{"compound": "B2 NiAl", "system": "+4.5% biaxial strain parallel to (111)", "method": "DFT-r2SCAN", "mean atomic volume [Å³/atom]": 12.6, "expt.": "unstrained NiAl (Pm-3m): volume = 11.96 Å³/atom (diffraction)"}
{"compound": "In3Ni2", "space_group": "P-3m1", "system": "+1.5% biaxial strain parallel to (11-20)", "method": "DFT (LDA)", "calculated E_gap [eV]": 0.00}
{"compound": "GaScCu2O4", "space_group": "P-3m1", "method": "DFT-PBEsol", "remark": "doubtful", "reciprocal of the direction-averaged inverse hole effective mass [m0]": 1.041}
{"compound": "ReCl6", "space_group": "R-3", "system": "-3% uniaxial deformation along [0001], cell otherwise fixed", "method": "DFT (LDA)", "calculated E_gap [eV]": 0.00}
{"compound": "hexagonal diamond Si", "method": "GFN1-xTB (tight binding)", "compression modulus [GPa]": 83, "expt.": "Si (diamond, Fd-3m): bulk modulus = 99 GPa"}
{"compound": "MnCaAsBr", "space_group": "Pmm2", "method": "PET-OMat-S (machine-learned potential)", "remark": "not the ground state", "E_form [eV per atom]": -0.70}
{"compound": "InSe", "system": "sheet", "method": "RPBE", "ionisation energy [eV]": 5.30}
{"compound": "Al2CuCo2", "space_group": "R-3m", "system": "-3.6% biaxial strain in (0001), no Poisson relaxation", "method": "EAM (force field)", "ΔE vs. the undeformed cell [meV/atom]": 25.49, "average of the two in-plane principal stresses (tension taken as positive) [GPa]": -9.648}